CuPt-ordered In₀.₅Al₀.₅P; PBEsol0; computed band gap 2.65 eV; vs measured: In0.5Al0.5P (alloy, F-43m): smallest direct gap = 2.61 eV (film, 6e+17 carriers per cm³, p-type cladding layer in laser structure, photoreflectance)
Se₂SmTl (space group R3̄m, rhombohedral); DFT (r2SCAN); computed band gap 0.00 eV
Mg6Bi2N (space group Fm-3m); hybrid DFT (HSE06); computed band gap 0.00 eV
AgIn4AlTe8 (space group P-42m); hybrid DFT (HSE06); computed band gap 1.17 eV
InAlN2 (space group I-42d); DFT-PBEsol; computed band gap 1.34 eV; vs measured: Al0.5In0.5N (alloy, wurtzite, P63mc): optical gap = 2.56 eV (film, sputtered on sapphire, degenerate n-type 10^20-10^21 cm-3, Burstein-Moss shifted)
Pb2GeTe2F2 (space group P-4m2), on the lattice of Ba2GeTe2F2; hybrid DFT (HSE06); computed band gap 0.71 eV
Al₂CoCu (space group Imm2, orthorhombic); GAM (remark: doubtful: it relaxed to a cell whose proportions differ from the given one's by over 8%); computed band gap 0.00 eV
Hf₂SSe₅Sn (space group P3m1, trigonal); GAM; computed band gap 0.57 eV
Si7C (space group Pmm2), +1.2% uniaxial strain along [010]; DFT (r2SCAN); computed band gap 0.00 eV
OSTe (space group P2₁/m, monoclinic); HSE06+D3(BJ); computed band gap 2.29 eV
AlN₃Sc₂ (space group I4/mmm, tetragonal); TM; computed band gap 0.32 eV
beta-O₅V₂, under uniaxial strain of +2.4% in the [100] direction, other dimensions fixed; HSEsol; computed band gap 2.85 eV; vs measured: unstrained O5V2 (orthorhombic Pmmn): optical gap = 2.08 eV (powder, 300 K, UV-vis diffuse reflectance)
Cu₄KNb₂S₈Tl (space group Pm, monoclinic), biaxially strained by -1% in the (100) plane; DD-RSH-CAM+SOC; computed band gap 2.99 eV
Mg₂Mn₅STe₆ (space group R3m, rhombohedral); DFT (r2SCAN) (remark: not the ground state); computed band gap 0.81 eV
NaCl-type CaTe; PBE0; computed band gap 3.08 eV; vs measured: optical gap = 4.1 eV
K2PtCl6-type Cl₆HfRb₂; DD-r2SCANH; computed band gap 7.43 eV
HfSn3S3Se5 (space group P3m1), +1.5% uniaxial strain along [11-20], other dimensions held; MGGAC; computed band gap 1.29 eV
Cd5SSe4 (space group I-4m2); DFT (LDA); computed band gap 0.33 eV
NaLuRuH6 (space group F-43m), +4.5% shear strain between [110] and [001]; HISS+SOC; computed band gap 4.67 eV
Sn2SiGe3 (space group Cm); HSE12s; computed band gap 0.39 eV
AsIn₆NP₄ (space group P3m1, trigonal); r2SCAN50; computed band gap 1.96 eV
wurtzite-derived MoN₄Zn₃, biaxially strained by -2% in the (001) plane; hybrid DFT (HSE06); computed band gap 3.24 eV
Al₃Au₄ (space group I4/mmm, tetragonal), [110], [001] shear strain component = +3.6%; HISS; computed band gap 0.00 eV
CdSe₄SiTl₂ (space group I4̄2m, tetragonal), cell parameters taken from MgTl₂SiSe₄; hybrid DFT (HSE06); computed band gap 1.27 eV
CuPdSi₂ (space group P4/mmm, tetragonal); DFT (r2SCAN); computed band gap 0.00 eV
ordered YHf₀.₅Zr₀.₅NO₂ (space group C2, monoclinic), cell parameters taken from La₂HfZrN₂O₄; hybrid DFT (HSE06); computed band gap 3.50 eV
GaAl2As2Sb (space group I-4m2), +0.75% uniaxial strain along [100]; GW (G0W0@PBEsol); computed band gap 1.63 eV
CaSnF6 (space group Fm-3m); MS1; computed band gap 6.30 eV
TeZr (space group P6₃mc, hexagonal); hybrid DFT (HSE06) (remark: doubtful: the gap is so narrow that the bands may be crossed or inverted); computed band gap 0.14 eV
Cl₂FRb (space group P4/mmm, tetragonal), ε_[100] = -0.5%, uniaxial; DFT (LDA); computed band gap 2.12 eV
La₂LiS₈Y₃ (space group P1, triclinic); DFT-PBEsol; computed band gap 1.76 eV
ordered CsVBr₂.₅Cl₀.₅ (space group Amm2, orthorhombic); r2SCAN+rVV10 (remark: not the ground state); computed band gap 1.56 eV